Computed values

## L21 NbCo2Al, at 4 GPa
r2SCAN meta-GGA results
density of states within about 0.2 eV of the Fermi level: 0.211 states/eV per atom
mean Fermi velocity: 4.624 10⁵ m/s
spin polarisation near the Fermi level: 99.97 %
largest spin moment on one atom: 1.173 μB
experiment: NbCo2Al (Fm-3m) at ambient pressure: ordered moment 0.67 μB (for Co)

## Mn5Fe2Co3 (space group P4/mmm, #123)
DFT-LDA results
remark: doubtful: the average over energy may be far from the value at the Fermi level itself, and can even change the other way
density of states within about 0.2 eV of the Fermi level: 0.996 states/eV per atom

## PuGe2 (space group P6/mmm, #191)
HISS results
remark: not the ground state
density of states within about 0.2 eV of the Fermi level: 0.448 states/eV per atom
spin polarisation near the Fermi level: -3.36 %
largest spin moment on one atom: 4.901 μB

## VSn2S6 (space group R-3)
DFT-LDA results
density of states within about 0.2 eV of the Fermi level: 0.414 states/eV per atom

## Li2RuO3 (space group Immm)
r2SCAN meta-GGA results
density of states within about 0.2 eV of the Fermi level: 0.212 states/eV per atom
spin polarisation near the Fermi level: -96.55 %
largest spin moment on one atom: 1.468 μB

## InGeP (space group P63mc)
r2SCAN meta-GGA results
density of states within about 0.2 eV of the Fermi level: 0.371 states/eV per atom

## Ta3Nb4 (space group R3m)
DFT (PBEsol) results
density of states within about 0.2 eV of the Fermi level: 1.411 states/eV per atom

## delafossite PdCoO2 (space group R-3m)
DFT-LDA results
density of states within about 0.2 eV of the Fermi level: 0.210 states/eV per atom
mean Fermi velocity: 4.191 10⁵ m/s

## TiPt2Al (space group P4/mmm, #123), -3% biaxial strain in the (001) plane
r2SCAN meta-GGA results
density of states within about 0.2 eV of the Fermi level: 0.480 states/eV per atom
mean Fermi velocity: 4.790 10⁵ m/s
mean in-plane stress, positive in tension: -8.007 GPa

## Ti2VS2Se4 (space group P3m1, #156), on the lattice of Nb2VS2Se4
mBEEF results
density of states within about 0.2 eV of the Fermi level: 0.116 states/eV per atom
spin polarisation near the Fermi level: 57.62 %
largest spin moment on one atom: 1.328 μB

## In3PbBi (space group P21/m, #11)
mBEEF results
remark: doubtful
density of states within about 0.2 eV of the Fermi level: 0.368 states/eV per atom

## SrCaAs4 (space group C2/m, #12)
r2SCAN meta-GGA results
density of states within about 0.2 eV of the Fermi level: 0.358 states/eV per atom